{"compound": "NbMoAs2", "space_group": "Imm2", "system": "1 + 1 superlattice", "method": "HSE", "theoretical band gap [eV]": 0.00}
{"compound": "VWO4", "space_group": "Pmn2_1, orthorhombic", "system": "superlattice with a 2 + 2 repeat", "method": "HSE", "theoretical band gap [eV]": 0.00}
{"compound": "CuInSeS", "space_group": "Pm, monoclinic", "system": "superlattice with a 2 + 2 repeat", "method": "r²SCAN", "remark": "doubtful: the gap is so narrow that the bands may be crossed or inverted", "theoretical band gap [eV]": 0.14, "lab value": "CuInSeS (alloy, I-42d): band gap = 1.2 eV"}
{"compound": "RbCsKCu3P2", "space_group": "R3m", "system": "1 + 1 superlattice", "method": "HSE", "theoretical band gap [eV]": 2.10}
{"compound": "Cs2CaMgSb2", "space_group": "P-4m2, tetragonal", "method": "DD-r2SCANH", "theoretical band gap [eV]": 2.14}
{"compound": "Pd2AgGa", "space_group": "P4/mmm, tetragonal", "method": "HSE", "theoretical band gap [eV]": 0.00}
{"compound": "Pb2Mg2Sn2Te3Se3", "space_group": "Pm, monoclinic", "system": "superlattice with a 1 + 1 repeat", "method": "ωB97X", "remark": "doubtful", "theoretical band gap [eV]": 4.13}
{"compound": "Ti2Ge", "space_group": "I4/mcm, tetragonal", "method": "r2SCAN-L", "theoretical band gap [eV]": 0.00}
{"compound": "MgZr2In", "space_group": "P4/mmm", "method": "HISS", "theoretical band gap [eV]": 0.00}
{"compound": "A15 Mo3Si", "space_group": "Pm-3n", "method": "HSE", "theoretical band gap [eV]": 0.00, "lab value": "band gap = 0 eV (a metal, no gap)"}
{"compound": "Y5P", "space_group": "R-3m, rhombohedral", "method": "LDA", "theoretical band gap [eV]": 0.00}
{"compound": "NaLiSc2S4", "space_group": "P3m1, trigonal", "system": "superlattice with a 1 + 1 repeat", "method": "HSE", "theoretical band gap [eV]": 2.51}
{"compound": "A15 Cr3Pt", "method": "optB86b-vdW", "theoretical band gap [eV]": 0.00}
{"compound": "VIr2", "space_group": "C2/m, monoclinic", "method": "HSE", "theoretical band gap [eV]": 0.00}
{"compound": "BaSr3In4As2P2", "space_group": "Cm, monoclinic", "system": "superlattice with a 2 + 2 repeat", "method": "GGA-PBEsol", "theoretical band gap [eV]": 0.00}
{"compound": "Na2ZnFeF6", "space_group": "Amm2, orthorhombic", "system": "superlattice with a 2 + 2 repeat", "method": "HSE", "theoretical band gap [eV]": 2.94}